crystal & symmetry & case & theory & remark & magnetic moment [μ_B/atom] & expt. \\
\hline
FeSi & - & (110)-cut slab, ~14 Å thick, outermost Fe replaced by Mn & TASK & - & 0.37 & - \\
monoclinic LiCrBr$_{4}$ & No. 10 & - & PBEsol+SOC & - & 0.50 & - \\
KErTe2 & R-3m & (11-20) surface, 4.4 Å film & LDA+U+SOC & - & 0.71 & - \\
SmNi2B2C & I4/mmm & (100) surface, 5.4 Å film & PBEsol & - & 0.96 & - \\
ScVO3 & R-3 & - & HSE06 & - & 0.40 & - \\
tetragonal CrAl$_{8}$ & No. 139 & - & r2SCAN & - & 0.34 & - \\
TiVO4 & Imm2 & - & SOGGA & - & 0.16 & - \\
rhombohedral Co$_{2}$Pd$_{3}$ & No. 166 & - & r2SCAN & - & 0.99 & - \\
monoclinic Sr$_{2}$FeNbO$_{6}$(010) surface & No. 14 & 11.1 Å thin film & PBEsol & not the ground state & 0.50 & - \\
monoclinic RhCoRu$_{2}$Ni$_{2}$ & No. 8 & - & HSE06 & - & 1.07 & - \\
tetragonal SrCo$_{2}$Sb$_{2}$(101) surface & No. 139 & 4.0 Å thin film & HISS & doubtful & 0.80 & - \\
orthorhombic Pt$_{4}$NiGa & No. 65 & - & LDA (VWN) & - & 0.03 & - \\
hexagonal CoNi$_{3}$ & No. 187 & - & HSE06 & doubtful: the cells may be in different spin or electronic states, so their differences needn't come from the stated change & 1.11 & Co0.25Ni0.75 (alloy, Fm-3m): saturation moment per atom 0.89 μB \\
tetragonal K$_{2}$NiO$_{2}$(110) surface & No. 139 & 8.3 Å thin film & HSE06 & - & 0.40 & - \\
Nb5Fe & Cmmm & - & MS-B86bl & - & 0.08 & - \\
tetragonal CrRu$_{5}$Al$_{4}$(110) surface & No. 123 & 8.4 Å thin film & AM05 & - & 0.14 & - \\
tetragonal Mg$_{2}$Sc$_{2}$Co(101) surface & No. 139 & 12.3 Å thin film & PBEsol & - & 0.02 & - \\
monoclinic Fe$_{2}$SiGe & No. 4 & - & HSE06 & - & 0.90 & FeSi0.5Ge0.5 (alloy, cubic FeSi type, P213): saturation moment per atom 0.1 μB (polycrystal, 5 K, spontaneous moment, SQUID magnetometry) \\
monoclinic Eu$_{2}$CN$_{2}$Cl$_{2}$(100) surface & No. 12 & 9.4 Å thin film & HSE06 & - & 2.00 & - \\
tetragonal UAsS & No. 139 & - & HSE06 & - & 0.89 & UAsS (P4/nmm): saturation moment per atom 0.39 μB (4.2 K, spontaneous moment from easy-axis magnetisation) \\
tetragonal Fe$_{4}$Pt$_{3}$Ni(110) surface & No. 123 & 7.5 Å thin film & HSE06 & doubtful: the cells may be in different spin or electronic states, so their differences needn't come from the stated change & 1.87 & - \\
tetragonal CaNiO$_{3}$(100) surface & No. 140 & 10.1 Å thin film & PBEsol & doubtful: the cell isn't fully relaxed & 0.05 & - \\
orthorhombic GdSn$_{2}$ & No. 63 & - & PBEsol+U+SOC & - & 2.37 & - \\
HNiOCl & R3m & - & TASK & - & 0.50 & - \\
trigonal CoAg$_{2}$Cu$_{3}$(10$\bar{1}$0) surface & No. 164 & 9.2 Å thin film & r2SCAN & - & 0.32 & - \\
monoclinic Ti$_{2}$MnSe$_{6}$ & No. 12 & - & r2SCAN & - & 0.34 & - \\
monoclinic MnSbTe(001) surface & No. 14 & 5.9 Å thin film & PBEsol+SOC & - & 0.82 & - \\
monoclinic wolframite-type CuWO4 & P2/c & (001) surface, 7.5 Å film & PBEsol & not the ground state & 0.15 & - \\
hexagonal TaCrAlC(10$\bar{1}$0) surface & No. 186 & 12.9 Å thin film & AM05 & - & 0.15 & - \\
NdAsO4 & I41/a & - & r2SCAN+SOC & - & 0.50 & - \\
Zr$_{3}$Mn$_{3}$Ge$_{2}$Si & - & (10$\bar{1}$0)-cut slab, film thickness ~11 Å, plane indexed on the ordered lattice & r2SCAN & - & 0.88 & - \\
orthorhombic MnFe$_{3}$Co$_{2}$Ni$_{4}$ & No. 25 & - & r2SCAN & - & 1.89 & - \\